## Sr2PdLiAs2 [P-6m2], +1% strain along [010], no Poisson relaxation
DFT-PBEsol results
density of states within about 0.2 eV of the Fermi level: 0.591 states/eV per atom
energy relative to the unstrained cell: 0.859 meV/atom
uniaxial stress, positive in tension: 1.193 GPa

## BaZrN2 [R-3m]
BEEF-vdW results
density of states within about 0.2 eV of the Fermi level: 0.136 states/eV per atom

## W2Nb2C3 [C2/m]
GAM results
density of states within about 0.2 eV of the Fermi level: 0.421 states/eV per atom

## NiZr4N5 [I4/m]
DFT (LDA) results
density of states within about 0.2 eV of the Fermi level: 0.502 states/eV per atom
spin polarisation near the Fermi level: -37.48 %
largest spin moment on one atom: 0.919 μB

## ordered BaRu2As1.5P0.5 [Amm2]
DFT-HSE06 results
density of states within about 0.2 eV of the Fermi level: 0.245 states/eV per atom

## Fr2AgCl6 [Fm-3m], P = 3 GPa
DFT-HSE06 results
density of states within about 0.2 eV of the Fermi level: 0.305 states/eV per atom

## Pb3Ge2Sn [I-4m2], -2.25% biaxial strain in the (001) plane
DFT (LDA) results
density of states within about 0.2 eV of the Fermi level: 0.264 states/eV per atom

## Mn3Si [Fm-3m], +1% biaxial strain in the (001) plane
r2SCAN+SOC results
density of states within about 0.2 eV of the Fermi level: 0.462 states/eV per atom
largest spin moment on one atom: 1.695 μB
largest orbital moment on one atom, in size: 0.017 μB
expt.: unstrained Mn3Si (Fm-3m): ordered moment = 0.19 μB (single crystal, for Mn, single-crystal neutron diffraction)